Task: estimate the LDA result for orthorhombic-II zirconium oxide (compare: structure).
Answer: volume in the local-density approximation 9.70 Å³ per atom and energy of formation ΔEf (DFT-LDA) -3.777 eV atom⁻¹
Experiment gives ZrO2 (P21/c) a volume of 11.72 Å³/atom (diffraction). Experiment gives ZrO2 (baddeleyite, P21/c) a formation enthalpy of -1097.5 kJ/mol, or -3.7915 eV/atom (298.15 K).

Task: estimate the HSE06 result for Br6Ga2Ti (P6_3mc).
Answer: theoretical smallest direct gap 2.44 eV